Calculated properties

Task: estimate the r2SCAN meta-GGA result for VCsAs₂O₇ (space group #5).
Answer: max. atomic spin moment ms 1.855 Bohr magnetons

Q: What does r2SCAN+rVV10 give for GaBr₂ (space group #8)?
A: The volume per atom is 32 Å^3/atom.

Q: What does r2SCAN+rVV10 give for Co₃GeTe₂ (space group #194)?
A: The total magnetic moment per atom is 0.3 μ_B/atom.

Q: What does HSE06 hybrid DFT give for ZrCaPI (space group #160) (in the unit cell of SrZrPI)?
A: The ⟨vF⟩ is 1.701 10⁵ m/s.

Task: estimate the PBEsol+DMFT result for PdO2F (space group C2221) (-1.5% biaxial strain in the (010) plane).
Answer: maximum dynamically screened moment of a d shell in the paramagnetic state 0.700 Bohr magnetons and max. instantaneous d moment 1.273 Bohr magnetons

Q: What does DFT (PBEsol) give for Fe₃Y (space group #166)?
A: The total magnetic moment per atom is 1.2 μ_B/atom.
Measurements on Fe3Y (R-3m) find a saturation moment per atom of 1.31 μB.

Q: What does HSE06 hybrid DFT give for GaIn₂Mg₃Ba₃ (space group #189)?
A: The computed band gap Eg is 0.0 eV.

Task: estimate the r2SCAN+D3(BJ) result for 4Ha-TaSe₂ (+4.5% (0001) biaxial strain, out-of-plane dimension fixed).
Answer: ⟨dNN⟩ 2.636 Å, smallest first-neighbour distance of selenium 2.634 Å and maximum first-shell bond length around selenium 2.638 Å

Q: What does AM05 give for wurtz-kesterite FeAg₂SiS₄ (90° spin-spiral state)?
A: The total magnetic moment per atom is 0.0 μ_B/atom.

Task: estimate the r2SCAN meta-GGA result for InNa₅F₈ (space group #166) (initial structure: C2/m).
Answer: heat of formation -2.9 eV per atom

Q: What does HSE06 hybrid DFT give for Ir₅Ta₄P₅ (space group #82) (at a pressure of 6 GPa)?
A: The computed smallest valence-to-conduction band gap at the same k-point is 1.838 eV.

Task: estimate the MACE-MPA-0 (machine-learned potential) result for Fe5Ni7 (space group Cmmm).
Answer: heat of formation 0.0 eV per atom

Q: What does WC give for Zr₃Se (space group #63)?
A: The computed band gap Eg is 0.0 eV.

Task: estimate the r2SCAN+D4 result for chalcopyrite AlAgSe₂ (-0.5% (001) biaxial strain).
Answer: computed smallest valence-to-conduction band gap at the same k-point 1.778 eV
In the lab, unstrained AlAgSe2 (chalcopyrite, I-42d) shows a band gap of 2.55 eV.

Q: What does DFT (PBEsol) give for AlNi₃Ag₃ (space group #160) (in the unit cell of Ag₃Cu₃Al)?
A: The density of states within about 0.2 eV of the Fermi energy is 0.722 states/eV per atom, the spin polarization around the Fermi energy is -15.92 % and the max. atomic spin moment ms is 0.290 Bohr magnetons.

Task: estimate the PET-OMat-S (machine-learned potential) result for Cu₂Pt₃Al₂ (space group #160).
Answer: bulk modulus B0 164 GPa

Q: What does r2SCAN meta-GGA give for CuInTe2 (space group I-42d) (+1% biaxial strain in the (001) plane)?
A: The E_strained − E_unstrained is 1.037 meV atom⁻¹ and the mean biaxial stress (tension positive) is 0.584 GPa.

Q: What does DFT-LDA give for Pt₂TiS₂Se₄ (space group #156)?
A: The density of states within about 0.2 eV of the Fermi energy is 0.277 states/eV per atom.

Task: estimate the PET-OMat-S (machine-learned potential) result for Be2Mg3Se2Te3 (space group R3m).
Answer: elastic modulus C44 14.86 GPa, polycrystalline Poisson's ratio ν (Hill average) 0.321, longitudinal wave speed cL in a polycrystal 4.129 km s⁻¹, transverse wave speed cT in a polycrystalline solid 2.122 km s⁻¹ and elastic Debye temperature θD 236.2 K

Q: What does HSE06 hybrid DFT give for Ru₅Cu₂Ag (space group #8)?
A: The density of states within about 0.2 eV of the Fermi energy is 0.569 states/eV per atom.

Q: What does SCAN+rVV10 give for SnAl₂MgO₆ (space group #164)?
A: The median optical excitation energy is 10.35 eV.

Q: What does DFT (PBEsol) give for ZrMnPt2 (space group I-4m2) (spins up-up-down)?
A: The ⟨dNN⟩ is 2.765 Å.

Q: What does LDA (VWN) give for Ni₉PtCo₂ (space group #123)?
A: The computed band gap Eg is 0.0 eV.

Q: What does DFT (PBEsol) give for EuAuTeF (space group P4/nmm)?
A: The heat of formation is -1.8 eV per atom.

Q: What does r2SCAN+rVV10 give for Co2Ir4GaAl (space group P4/mmm) (remark: without LO-TO splitting)?
A: The maximum zone-center phonon frequency (no LO-TO splitting) is 347 cm⁻¹.

Task: estimate the r2SCAN meta-GGA result for Nb₃TiB₂Sn₂ (space group #156) (in the unit cell of Nb₃TiC₂Sn₂).
Answer: elastic modulus C33 314.2 GPa, elastic modulus C44 137.5 GPa, polycrystalline Poisson's ratio ν (Hill average) 0.268, longitudinal wave speed cL in a polycrystal 6.328 km s⁻¹, transverse wave speed cT in a polycrystalline solid 3.562 km s⁻¹ and elastic Debye temperature θD 471.4 K

Task: estimate the vdW-DF-C09 result for Al₄CuAg₂Ir (space group #156) (remark: doubtful: it includes the strain energy of another functional's geometry).
Answer: heat of formation -0.3 eV per atom

Task: estimate the HSE06 hybrid DFT result for Ru6Al4CuNi (space group P3m1).
Answer: computed band gap Eg 0.0 eV

Task: estimate the r2SCAN meta-GGA result for Al₂CoSO₈ (space group #65) (+1.6% (001) biaxial strain).
Answer: volume per atom 9 Å^3/atom

Q: What does HSE06 hybrid DFT give for CoAuNa₂O₄ (space group #6) (-2% (100) biaxial strain)?
A: The max. atomic spin moment ms is 1.781 Bohr magnetons.

Task: estimate the PBEsol+D3(BJ) result for Cd₂Cu₂Ba₂Te₅ (space group #12) (remark: doubtful: it relaxed to a cell whose proportions differ from the given one's by over 8%).
Answer: heat of formation -0.7 eV per atom

Q: What does vdW-DF-cx give for Al₂Pd₅U (space group #139) (+2.25% (110) biaxial strain)?
A: The density of states within about 0.2 eV of the Fermi energy is 1.103 states/eV per atom, the spin polarization around the Fermi energy is 77.46 % and the max. atomic spin moment ms is 2.048 Bohr magnetons.